First-principles data

Task: estimate the r2SCAN result for ScTiN$_{2}$ (space group No. 123) (at 15 gigapascals).
Answer: change in volume -5.257 %

Task: estimate the SCAN result for ordered Ge$_{0.2}$Sn$_{0.8}$C (space group No. 160) (remark: doubtful: it includes the strain energy of another functional's geometry).
Answer: formation energy 0.98 eV per atom

Task: estimate the optB88-vdW result for Mg$_{5}$ZnO$_{6}$ (space group No. 65) (at 5 gigapascals).
Answer: volume 9.5 Å³ per atom

Task: estimate the PBE result for a 2D form of PtO$_{2}$ (platinum(IV) oxide).
Answer: ionization potential 6.99 eV

Q: What does PBEsol give for B3 beryllium sulphide (remark: without LO-TO splitting)?
A: The highest zone-center phonon frequency is 576 cm⁻¹.

Task: estimate the r²SCAN+rVV10 result for SnHfO$_{3}$ (space group No. 148) (biaxial ε$_{∥}$ = -1.5%, (0001) plane).
Answer: strain normal to the (0001) plane 1.352 %

Q: What does LDA give for ordered MgS$_{0.5}$Se$_{0.5}$ (space group No. 115) (biaxial ε$_{∥}$ = +2%, (001) plane)?
A: The mean electronic relative permittivity is 4.484, the long-wavelength refractive index (mean over directions) is 2.118 and the birefringence (extraordinary less ordinary index) is -0.002.

Q: What does PBEsol give for TaSbO5 (space group Cmmm) (at 5 GPa)?
A: The volume is 18.0 Å³ per atom.

Q: What does CHGNet 0.3.0+D3(BJ) (machine-learned potential) give for ordered Cd$_{0.5}$Zn$_{0.5}$Te (space group No. 156)?
A: The volume is 31.1 Å³ per atom.

Experimentally, ZnF2 (P42/mnm) has a volume of 11.55 Å³/atom (diffraction).
Task: estimate the revPBE+D3(BJ) result for rutile zinc difluoride (space group No. 136).
Answer: volume 12.1 Å³ per atom

Task: estimate the rev-vdW-DF2 result for a sheet of PbO (+0.5% uniaxial strain along a shortest lattice vector).
Answer: energy relative to the unstrained cell 0.139 meV/atom and uniaxial stress, positive in tension 0.257 N/m

Q: What does LDA give for BiTaS$_{4}$ (space group No. 187)?
A: The density of states within about 0.2 eV of the Fermi level is 0.747 states/eV per atom.

Task: estimate the PBEsol result for Mn$_{3}$NiP (space group No. 123) (remark: not the ground state).
Answer: net magnetic moment 1.83 μB per atom

Task: estimate the PET-OMat-S (machine-learned potential) result for RuCoIrPtSi$_{8}$ (space group No. 25) (biaxial ε$_{∥}$ = -1.2%, (001) plane).
Answer: energy relative to the unstrained cell 2.689 meV/atom and mean in-plane stress, positive in tension -2.352 GPa

Task: estimate the PBEsol result for GePbCSn (space group P3m1) (remark: doubtful: it includes the strain energy of another functional's geometry).
Answer: formation energy 0.83 eV per atom

Q: What does PBEsol give for Li2HSCl (space group Imma)?
A: The static dielectric constant is 5.0.

Task: estimate the MACE-MPA-0 (machine-learned potential) result for cubic CaNbO$_{3}$.
Answer: longitudinal speed of sound in a polycrystal 7.824 km/s, transverse speed of sound in a polycrystal 3.801 km/s and elastic Debye temperature 538.4 K

Task: estimate the MACE-MPA-0 (machine-learned potential) result for Ba$_{2}$Au$_{3}$Sc$_{3}$O$_{8}$ (space group No. 155).
Answer: volume 16.2 Å³ per atom

Q: What does PET-OMAD-S (machine-learned potential) give for TaZr$_{2}$CGe$_{2}$ (space group No. 156)?
A: The volume is 18.8 Å³ per atom.

Q: What does PBE give for ordered Mg$_{0.5}$Zn$_{0.5}$O (space group No. 65) (relaxed from Cmmm structure 1)?
A: The lattice constant a is 7.881 Å, the lattice constant b is 7.887 Å, the lattice constant c is 3.302 Å, the density is 3.937 g/cm³, the mean distance to the nearest neighbour is 1.971 Å and the shortest distance from Zn to another atom is 1.984 Å.

In experiments on unstrained Ni3Sn4 (C2/m), the band gap is 0 eV (metallic, no gap).
Q: What does AM05 give for Ni$_{3}$Sn$_{4}$ (space group No. 12) (+1% equibiaxial strain in (001), other strain components zero)?
A: The theoretical band gap is 0.00 eV.

Q: What does SevenNet-0 (machine-learned potential) give for TaSiC$_{2}$ (space group No. 156) (remark: without LO-TO splitting)?
A: The highest zone-center phonon frequency is 829 cm⁻¹.

Task: estimate the PBEsol result for CdHgSeTe (space group P3m1) (remark: without LO-TO splitting).
Answer: highest zone-center phonon frequency 174 cm⁻¹

Task: estimate the PBEsol result for ScAlN2 (space group P-6m2).
Answer: formation energy -1.51 eV per atom